First-principles data

With rev-vdW-DF2, we obtain for CoTeBr [P2₁/m] a calculated minimum direct energy gap of 0.460 eV.

Calculations on MgTiS3 [C2/c] (on the lattice of MgSiS3) with r²SCAN0 yield a calculated minimum direct energy gap of 3.179 eV.

With GGA-PBEsol, we obtain for Ir5Co [Cmmm] an a-axis length of 3.784 Å, a cell length b of 11.34 Å, a unit-cell edge length c of 3.771 Å, a density ρ of 20.94 g/cc and a mean NN distance of 2.651 Å.

With r²SCAN, we obtain for HfZrSi₂ [P4/mmm] a density of states within about 0.2 eV of the Fermi energy of 0.218 states/eV per atom and a Fermi-surface average of vF of 4.144 10⁵ m/s.

Calculations on CrAu₂ [Pnma] with r²SCAN (remark: not the ground state; without LO-TO splitting) yield a maximum zone-center phonon frequency (no LO-TO splitting) of 202 cm⁻¹.

With GGA-PBEsol, we obtain for UFe4Al [F-43m] (remark: doubtful) an E_form of -0.08 eV per atom.

With SCAN, we obtain for L10 PtCo (remark: not the ground state) a net spin moment of 0.00 Bohr magnetons per atom. Experiment gives PtCo (P4/mmm) a net moment of 1.2 μB/atom.

Calculations on Ir₂Pd₂CoNi₃Si₄ [Fmm2] (ordered C2 structure) with r²SCAN yield a calculated band gap Eg of 0.00 eV.

Calculations on AuPd4In [Cmmm] with GGA-PBEsol yield a Debye temperature derived from elastic moduli of 265.7 K.

Calculations on PbP [P-3m1] with optB88-vdW yield an average volume per atom of 25.5 Å³/atom.

Calculations on SbNbO₄ [Cmc2₁] with rMGGAC yield a calculated minimum direct energy gap of 2.704 eV. As measured, SbNbO4 (Pna21) has a band gap of 3.12 eV (powder).

Calculations on TiAu2 [I4/mmm] (-1.5% biaxial strain in the (110) plane) with r²SCAN yield a density of states within about 0.2 eV of the Fermi energy of 0.457 states/eV per atom, a Fermi-surface average of vF of 3.113 10⁵ m/s, a spin polarization near the Fermi level of 45.30 %, a largest atomic spin magnetic moment of 0.397 μ_B, an E_strain of 8.957 meV per atom and a mean in-plane normal stress in the tension-positive convention of -5.757 GPa.